We ran HSE06 hybrid DFT on In2AlAs3 (I-4m2) and found that its computed minimum vertical band gap is 0.828 eV.

We ran PBE+D3 on LiBaGaF6 (P-31c) and found that its computed minimum vertical band gap is 6.183 eV.

We ran GFN1-xTB (tight binding) on Ag3NaCl2Br2 (R-3m) (at 1 GPa) and found that its computed minimum vertical band gap is 2.218 eV.

When SiS2 (silicon(IV) sulfide) (P21/c) is calculated with PBEsol0, the computed minimum vertical band gap is 4.776 eV.

We ran HSE06 hybrid DFT on perovskite KZnF3 (Pm-3m) and found that its computed minimum vertical band gap is 8.010 eV.

When Sr2SiCO6 (R32) is calculated with DFT-LDA, the computed minimum vertical band gap is 3.265 eV.

When InF3 (R-3c) at ambient pressure is measured, the band gap is 8.2 eV. When InF3 (indium trifluoride) (R-3c) (pressurized to 12 GPa) is calculated with PBE0@PBE, the computed minimum vertical band gap is 7.370 eV.

We ran r²SCANh+D4 on In3P2As (Imm2) and found that its computed minimum vertical band gap is 1.210 eV.

We ran HSE06@PBE on GaB2P3 (Cmc21) (-1.2% biaxial strain in the (100) plane) and found that its computed minimum vertical band gap is 1.096 eV.

When MgSc6HfO12 (C2) (-1% equibiaxial strain in (001)) is calculated with PW91, the computed minimum vertical band gap is 4.022 eV.

When a 2D sheet of BiCl3 (bismuth(III) chloride) is calculated with LDA (VWN), the computed minimum vertical band gap is 3.314 eV.

As measured, unstrained BiSCl (Pnma) has a band gap of 1.89 eV (experimental value quoted from Springer Materials). We ran PBE+D3(BJ) on demicheleite-(Cl) (bismuth thiochloride) (+3% equibiaxial strain in (001)) and found that its computed minimum vertical band gap is 1.786 eV.

We ran HSE06 hybrid DFT on Ba2LaAsO6 (C2/m) (on the lattice of Ba2LaSbO6) and found that its computed minimum vertical band gap is 4.804 eV.

When insoluble anhydrite (anhydrous calcium sulfate) (-1.6% uniaxial deformation along [100]) is calculated with HSE06@PBE, the computed minimum vertical band gap is 8.689 eV.

As measured, MgO (Fm-3m) has a band gap of 7.8 eV. We ran DFT (PBEsol) on wurtzite magnesium monoxide and found that its computed minimum vertical band gap is 3.368 eV.

We ran HSE06@PBE on GaBP2 (P3m1) and found that its computed minimum vertical band gap is 1.859 eV.